First-principles data

Q: What does DFT-PBEsol give for NbRu$_6$Al$_5$ [Immm] (remark: without LO-TO splitting)?
A: The top optical phonon is 357 cm⁻¹.

Q: What does r2SCAN+rVV10 give for Zn substituting for Bi in rhombohedral Bi2Se3 [R-3m] (1 in 14)?
A: The lattice constant a is 4.119 Å, the lattice constant c is 29.23 Å, the mean distance from the doped site to its 6 nearest neighbours is 3.108 Å and the change in volume per atom is -1.401 %.

Task: estimate the AM05 result for the point defect Li$_{W}$ in WAs$_2$ [C2/m] (1/12 substitution).
Answer: density of states within about 0.4 eV of the Fermi level 0.380 states/eV per atom

Task: estimate the DFT-HSE06 result for a (010) slab of CrRh$_2$ (film thickness ca. 14 Å, Miller–Bravais indices {10-10} in the underlying hexagonal lattice).
Answer: work function 4.88 eV

Task: estimate the DFT-PBEsol result for PbCdSnTe3 [Imm2].
Answer: volume 30.4 Å³ per atom

When undoped Sr2SnO4 (Cmce) is measured, the optical gap is 4.6 eV (roughly, at an unstated temperature, by optical absorption).
Q: What does DFT-r2SCAN give for the point defect Se$_{Sn}$ in Sr$_2$SnO$_4$ [P4$_2$/ncm] (1/4 substitution)?
A: The calculated widest gap near the Fermi level is 1.991 eV and the calculated gap between filled and empty levels is 1.991 eV.

Q: What does SevenNet-0 (machine-learned potential) give for LaBi$_3$In$_4$O$_{12}$ [Pm]?
A: The volume is 14.3 Å³ per atom.

Q: What does r2SCAN+SOC give for the (1 0 0) facet of BaZn$_2$AsSb [P4/nmm] (d$_{slab}$ = 7.3 Å) (remark: doubtful: it includes the strain energy of another functional's geometry)?
A: The surface energy is 0.49 J/m².